Simulation summary

Calculations on MgO (Fm-3m) with PW91 yield a volume of 9.8 Å3/atom. When MgO (Fm-3m) is measured, the volume is 9.35 Å³/atom (300 K, diffraction).
Calculations on ZrSiSe (zirconium silicon selenide) (P4/nmm) with DFT-r2SCAN yield a volume of 18.6 Å3/atom. When ZrSiSe (P4/nmm) is measured, the volume is 18.30 Å³/atom (diffraction).
Calculations on SnMn2V (Fm-3m) with SevenNet-0 (machine-learned potential) yield a volume of 13.7 Å3/atom.
Calculations on InCuCs2Br6 (I4/mmm) (biaxially strained by -0.75% in the (110) plane) with PET-OMat-S (machine-learned potential) yield a volume of 34.9 Å3/atom.
With DFT-PBEsol, we obtain for AlInMg3O6 (R3m) (at 10 gigapascals) a volume of 11.1 Å3/atom.
With DFT-PBE, we obtain for rock-salt HfB (Fm-3m) a volume of 14.2 Å3/atom.
Calculations on fluorite calcium fluoride (under uniaxial strain of +2% in the [001] direction) with DFT-PBEsol yield a volume of 13.5 Å3/atom. When unstrained CaF2 (Fm-3m) is measured, the volume is 13.58 Å³/atom (diffraction).
Calculations on HgCdTe2 (Cm) (ordered Cm structure with 39% unlike-atom pairs) with MACE-MPA-0 (machine-learned potential) yield a volume of 36.9 Å3/atom.
Calculations on Sb2B3N5 (R3m) with DFT-PBEsol yield a volume of 9.4 Å3/atom.
With GFN1-xTB (tight binding), we obtain for Ga2InN3 (R3) (biaxially strained by +2.4% in the (0001) plane) a volume of 14.7 Å3/atom.
With SevenNet-0 (machine-learned potential), we obtain for TaMoCN (Pmm2) a volume of 10.9 Å3/atom.
With SevenNet-l3i5 (machine-learned potential), we obtain for Co2Pt3Si10 (I4/mmm) (+2.4% biaxial strain in the (001) plane) a volume of 14.8 Å3/atom.
Calculations on Ba4BiSb (I4mm) (-1% biaxial strain in the (001) plane) with DFT-r2SCAN yield a volume of 43.8 Å3/atom.
Calculations on Zn2SeTe (R3m) (biaxially strained by -2% in the (0001) plane) with PET-MAD-S 1.6 (machine-learned potential) yield a volume of 24.9 Å3/atom.
Calculations on CdPbRb2Cl6 (P4/mmm) (at 4.5 gigapascals) with PET-MAD-S 1.6 (machine-learned potential) yield a volume of 28.6 Å3/atom.
With DFT-PBE, we obtain for TaWNbSi6 (I4mm) a volume of 14.4 Å3/atom.